First-principles data

| Formula | Symmetry | System | Theory | Remark | Result | expt. |
|---|---|---|---|---|---|---|
| MoNbO₈Ti₂ | C2/m, No. 12 | - | PBEsol | - | electronic DOS in a window of about ±0.4 eV centered on the Fermi energy 0.436 states/eV per atom; DOS spin polarization near E_F 21.08 %; highest spin moment of any atom 0.695 μ_B | - |
| BiGa₂LaO₆ | P3̄m1, No. 164 | - | PBEsol | - | cell volume per atom 13.7 A^3/atom | - |
| Al₅N₆Sc | R3, No. 146 | - | PBEsol | - | electron effective mass 0.82 m_e | - |
| L12 Al₃Y | - | - | LDA | - | lowest zone-center optical phonon frequency (negative if imaginary) 184.2 1/cm | - |
| Ga₂Ir | P4/mmm, No. 123 | - | PBEsol | - | electronic DOS in a window of about ±0.2 eV centered on the Fermi energy 0.446 states/eV per atom | - |
| Ag₂Mn₃O₈V | R3̄m, No. 166 | - | PBEsol | - | formation energy -1.47 eV/atom | - |
| Bi₂Ge₂Te₅ | Cm, No. 8 | - | LDA | doubtful: it includes the strain energy of another functional's geometry | formation energy -0.07 eV/atom | Bi2Ge2Te5 (P-3m1): formation enthalpy -210 kJ/mol (powder, 298 K, EMF of concentration cells) |
| ordered Sn₀.₅Ge₀.₅O₂ | - | two-dimensional structure | HSE06+D3(BJ) | - | calculated minimum direct band gap 4.613 eV | - |